Crystal & Space group & System & Theory & Remark & Result & experimental value \\
\hline
KLaSn$_2$O$_6$ & No. 123 & - & MACE-MPA-0 (machine-learned potential) & - & volume 13.8 Å³/atom & - \\
SnGe3S4 & Cmmm & - & PET-OMAD-S (machine-learned potential) & - & bulk modulus 66 GPa & - \\
BaPbTiSnO$_6$ & No. 129 & - & PBE0 & doubtful: it includes the strain energy of another functional's geometry & energy relative to the F-43m order -1.021 meV/atom & - \\
LaCoO$_3$ & No. 74 & - & GGA-PBEsol & - & density of states within about 0.2 eV of the Fermi level 0.739 states/eV per atom; spin polarisation near the Fermi level -67.90 %; largest spin moment on one atom 1.111 μB & - \\
As$_2$S$_3$ & No. 12 & - & PET-OMat-S+D3(BJ) (machine-learned potential) & - & lowest optical phonon at the zone centre (negative if imaginary) 70.29 cm⁻¹ & - \\
wurtzite CdSe & No. 186 & - & LDA & - & mean electron mass 0.05 m_e & electron mass 0.13 m_e (wurtzite, 300 K) \\
Sb$_2$SeTe$_2$ & - & 2D form, uniaxial Δa/a$_0$ = -0.5%, with a the shortest lattice vector & PBE+D3(BJ)+SOC & doubtful & electron affinity 4.79 eV & - \\
HfTi7Si8 & Pmmm & - & GGA-PBEsol & - & longest distance from Si to its first shell of neighbours 2.924 Å & - \\
FeRu & No. 166 & - & GGA-PBEsol & not the ground state; doubtful & largest spin moment on one atom 1.955 μB; energy relative to the P4/nmm structure 68.08 meV/atom & - \\
ottemannite Sn2S3 & Pnma & +3% biaxial strain in the (010) plane & rVV10 & - & mean electron mass 0.82 m_e & - \\
BaO$_2$ & No. 65 & - & GGA-PBEsol & - & energy relative to the I4/mmm structure 128.5 meV/atom & - \\
Au$_3$In$_5$Sn$_3$Sb & No. 38 & - & r²SCAN & - & density of states within about 0.4 eV of the Fermi level 0.387 states/eV per atom & - \\
SbInNi$_2$O$_6$ & No. 146 & - & GGA-PBE & - & net moment 0.00 μB/atom & - \\
cubic KTaO$_3$ & - & +1.6% (001) biaxial strain, out-of-plane dimension fixed & GGA-PBEsol & - & calculated smallest direct gap 2.622 eV & unstrained KTaO3 (Pm-3m): smallest direct gap 4.15 eV (295 K, spectroscopic ellipsometry) \\
cubic CeO$_2$ & - & - & LDA & - & Poisson's ratio (Hill average) 0.314; longitudinal speed of sound in a polycrystal 6.599 km/s; transverse speed of sound in a polycrystal 3.434 km/s; elastic Debye temperature 488.1 K & Poisson's ratio 0.311 (cubic), longitudinal speed of sound 6.357 km/s (cubic fluorite, ceramic, ultrasonic time of flight in Paris-Edinburgh press), transverse speed of sound 3.39 km/s (cubic fluorite, ceramic, ultrasonic time of flight in Paris-Edinburgh press), Debye temperature 455 K (polycrystal, calorimetric, T^3 term of the heat capacity below 10 K) \\
InAlS3 & Cm & - & vdW-DF-cx & doubtful: it includes the strain energy of another functional's geometry & energy of formation -0.91 eV/atom & - \\